First-principles data

* PtPd2 in P-3m1, #164, Pt-site Ga (Ga_{Pt}), on 1 of 9 sublattice sites: DFT-PBEsol a 2.747 angstrom, c 6.710 angstrom, ⟨d_NN⟩ (dopant site, 12-fold coordination) 2.725 angstrom, change in average atomic volume -0.311 %
* Pb2CSe2 in I-4m2, #119, C-site P (P_{C}), on 1 of 5 sublattice sites: PBE+D3(BJ) a 3.996 angstrom, c 16.56 angstrom, ⟨d_NN⟩ (dopant site, 4-fold coordination) 2.715 angstrom, change in average atomic volume 2.986 %
* zinc thiogallate, Zn-site Cu (Cu_{Zn}) in a sheet, on 1 of 4 sublattice sites: DFT-PBEsol a 3.638 angstrom, thickness between the outermost atoms 8.973 angstrom, ⟨d_NN⟩ (dopant site, 6-fold coordination) 2.411 angstrom, areal strain based on area per atom -0.916 %
* cubic perovskite strontium titanate, Ti-site Ni (Ni_{Ti}), on 1 of 8 sublattice sites: DFT-PBEsol a 3.872 angstrom, ⟨d_NN⟩ (dopant site, 6-fold coordination) 1.893 angstrom, change in average atomic volume -1.546 %
* B2 K3 O12 Ta3 in No. 189, zinc incorporated on the boron sublattice, substituted fraction x = 1/4: DFT-PBEsol a 8.898 angstrom, c 3.926 angstrom, ⟨d_NN⟩ (dopant site, 3-fold coordination) 1.815 angstrom, change in average atomic volume 2.650 %
* Mg2AgCuSb2 in R3m, #160, Cu-site Zn (Zn_{Cu}), on 1 of 4 sublattice sites: DFT-PBE a 4.566 angstrom, c 22.35 angstrom, ⟨d_NN⟩ (dopant site, 8-fold coordination) 2.838 angstrom, change in average atomic volume 1.903 %
* Y3Pt4 in R-3, Ag substituting for Pt (site 1 of 3), 1 in 16: DFT-r2SCAN a 13.24 angstrom, c 5.704 angstrom, ⟨d_NN⟩ (dopant site, 8-fold coordination) 2.925 angstrom, change in average atomic volume 0.499 %
* ScTaSe2Te2 in P3m1, #156, Te-site Bi (Bi_{Te}) (next to 3 Ta), 25% Bi doping: PBE+D3(BJ) a 3.511 angstrom, c 13.78 angstrom, ⟨d_NN⟩ (dopant site, 3-fold coordination) 3.108 angstrom, change in average atomic volume -1.148 %
* CdZnS2 in P3m1, #156: DFT-PBEsol a 3.937 angstrom, c 6.532 angstrom, ρ 4.581 g/cc, mean distance to the closest neighbouring atom 2.373 angstrom, closest atom–atom distance 2.315 angstrom
* silicon ditelluride in I-42d, #122: DFT-PBEsol a 6.265 angstrom, c 9.826 angstrom, ρ 4.879 g/cc, mean distance to the closest neighbouring atom 2.523 angstrom, closest atom–atom distance 2.523 angstrom [measured: SiTe2 (phase not stated): density = 4.39 g/cm³]
* tungsten trisulfide in P4/ncc, #130: r²SCAN+D3(BJ) a 5.799 angstrom, c 11.38 angstrom, ρ 4.862 g/cc, mean distance to the closest neighbouring atom 2.188 angstrom, mean W–neighbor distance (5 nearest neighbors) 2.287 angstrom
* InPS4 in I-4, Sn substituting for P, 1 in 5: DFT (LDA) a 5.436 angstrom, c 9.321 angstrom, ⟨d_NN⟩ (dopant site, 4-fold coordination) 2.385 angstrom, change in average atomic volume 1.612 %
* Sr2ZrSnO6 in P4/mbm, #127: DFT-PBE a 5.790 angstrom, c 8.315 angstrom, ρ 5.732 g/cc, mean distance to the closest neighbouring atom 2.190 angstrom, closest atom–atom distance 2.066 angstrom
* Na4Ag4SeSTe2 in I4mm, #107, Ag-site Mn (Mn_{Ag}), on 1 of 8 sublattice sites: DFT-PBEsol a 6.106 angstrom, c 14.61 angstrom, ⟨d_NN⟩ (dopant site, 10-fold coordination) 2.943 angstrom, change in average atomic volume 0.667 %
* Cd5Hg2ZnSe8 in Cm, #8: DFT-PBEsol a 15.81 angstrom, b 4.264 angstrom, c 14.79 angstrom, conventional-cell β 117.9 °
* Fe3Ni in Cmmm: DFT-PBEsol (remark: doubtful) a 2.883 angstrom
* SnGeSSe in R3m, #160: DFT-PBEsol a 3.977 angstrom, c 19.86 angstrom
* vulcanite copper monotelluride, Te-site Bi (Bi_{Te}), 12.5% Bi doping: r²SCAN+D3(BJ) a 3.241 angstrom, b 3.943 angstrom, c 6.997 angstrom, ⟨d_NN⟩ (dopant site, 4-fold coordination) 2.776 angstrom, change in average atomic volume -0.242 %
* D03 triiron aluminide: DFT-PBEsol a 5.686 angstrom [measured: a = 5.78 Å (DO3, quoted for 25-35 at.% Al)]
* HfZr2GeO8 in Pm, #6, Zr-site Nb (Nb_{Zr}) (site 1 of 2), on 1 of 4 sublattice sites: DFT-PBEsol a 6.278 angstrom, b 3.913 angstrom, c 9.344 angstrom, ⟨d_NN⟩ (dopant site, 5-fold coordination) 1.977 angstrom, change in average atomic volume -1.202 %
* manganese pyrovanadate in C2/m, #12: DFT (LDA) a 6.139 angstrom, b 8.501 angstrom, c 4.960 angstrom, ρ 4.234 g/cc, mean distance to the closest neighbouring atom 1.781 angstrom, conventional-cell β 101.2 ° [measured: a = 6.71, b = 8.726, c = 4.97 Å (on the paper's own axes), density = 3.79 g/cm³ (thortveitite type, pycnometry)]
* TiReSi in P-62m: DFT-PBEsol a 6.758 angstrom, c 3.206 angstrom, ρ 10.30 g/cc, mean distance to the closest neighbouring atom 2.494 angstrom, closest atom–atom distance 2.392 angstrom [measured: a = 6.787, c = 3.223 Å]
* FeCoB2 in Pmn21, #31: DFT-PBEsol a 2.985 angstrom, b 5.212 angstrom, c 3.920 angstrom
* hafnium silicate in P21, #4: DFT-PBEsol a 7.919 angstrom, b 7.945 angstrom, c 7.920 angstrom, ρ 3.607 g/cc, mean distance to the closest neighbouring atom 1.723 angstrom, conventional-cell β 90.45 ° [measured: HfSiO4 (zircon type (hafnon), I41/amd): density = 6.97 g/cm³ (synthetic)]